Calculated properties

Task: estimate the PBE result for tetragonal ordered Zr0.5Ti0.5O2 (#115) (under 4 GPa pressure).
Answer: average volume per atom 10.6 Å^3/atom

Task: estimate the Vashishta (force field) result for alpha-quartz O2Si (#154) (ε_biax = +1% in the (0001) plane).
Answer: average volume per atom 12.8 Å^3/atom
In experiments on unstrained O2Si (P3221), the volume is 12.55 Å³/atom (diffraction).

Task: estimate the PET-OMAD-S+D3(BJ) (machine-learned potential) result for Ga2PBr (R3m).
Answer: average volume per atom 24.2 Å^3/atom

Q: What does r2SCAN give for hexagonal C6TaV4W (#174) (ε_biax = +1.6% in the (0001) plane)?
A: The average volume per atom is 10.1 Å^3/atom.

Task: estimate the r2SCAN result for hexagonal CoSb6Te2 (#189).
Answer: average volume per atom 27.1 Å^3/atom

Q: What does PBE+D3(BJ) give for Sb4SSeTe4 (C2/m)?
A: The average volume per atom is 29.2 Å^3/atom.

Task: estimate the SevenNet-0 (machine-learned potential) result for Sc2AlN3 (P-3m1) (+1.2% uniaxial strain along [0001]).
Answer: average volume per atom 10.5 Å^3/atom

Task: estimate the LDA result for monoclinic N2OSiTi (#4).
Answer: average volume per atom 13.8 Å^3/atom

Q: What does PET-OMAD-S (machine-learned potential) give for tetragonal Cd2N2Zn (#139) (uniaxial strain ∥ [110]: +1.5%)?
A: The average volume per atom is 14.4 Å^3/atom.

Task: estimate the PBEsol result for Ge5SiN8 (R-3m) (-2% biaxial strain in the (10-10) plane).
Answer: average volume per atom 9.4 Å^3/atom

Q: What does PBE give for CuGaSSe (P3m1) (-0.5% biaxial strain in the (11-20) plane)?
A: The average volume per atom is 21.4 Å^3/atom.

Q: What does revTPSS give for hexagonal MoSb (#194)?
A: The average volume per atom is 20.9 Å^3/atom.

Task: estimate the PBE result for monoclinic HfO6SiSn (#3).
Answer: average volume per atom 20.4 Å^3/atom

Q: What does LDA give for Ti2Ag (I4/mmm) (at 3 GPa)?
A: The average volume per atom is 15.7 Å^3/atom.

Task: estimate the PET-MAD-S 1.6 (machine-learned potential) result for tetragonal Ge2PbSi (#115) (uniaxial strain ∥ [110]: -0.5%).
Answer: average volume per atom 26.2 Å^3/atom

Task: estimate the PET-MAD-S 1.6 (machine-learned potential) result for tetragonal ordered Cd0.5Zn0.5Se (#115).
Answer: average volume per atom 25.6 Å^3/atom

Task: estimate the r2SCAN result for monoclinic ordered PtGe0.125Si0.875 (#6) (ε_biax = -1.5% in the (010) plane).
Answer: average volume per atom 15.1 Å^3/atom

Task: estimate the MACE-MPA-0 (machine-learned potential) result for rhombohedral BNbSi2 (#160) (under 8 GPa pressure) (remark: doubtful: it relaxed to a cell whose proportions differ from the given one's by over 8%).
Answer: average volume per atom 12.5 Å^3/atom

Q: What does GFN1-xTB (tight binding) give for rhombohedral ordered In0.4Al0.6P0.4As0.6 (#160) (under 2 GPa pressure)?
A: The average volume per atom is 22.8 Å^3/atom.

Task: estimate the PBE result for zinc-blende CSn.
Answer: average volume per atom 16.5 Å^3/atom

Task: estimate the MACE-MPA-0 (machine-learned potential) result for CaMgF4 (Cmmm) (+2.4% uniaxial strain along [100]).
Answer: average volume per atom 14.1 Å^3/atom

Q: What does PBE give for tetragonal Ca2NbO6Ti (#123)?
A: The average volume per atom is 12.4 Å^3/atom.

Q: What does PET-OMat-S (machine-learned potential) give for monoclinic Ni3PdSi4 (#6) (uniaxial strain ∥ [100]: +0.5%)?
A: The average volume per atom is 12.9 Å^3/atom.

Task: estimate the r2SCAN result for tetragonal MoSn2 (#139).
Answer: average volume per atom 19.4 Å^3/atom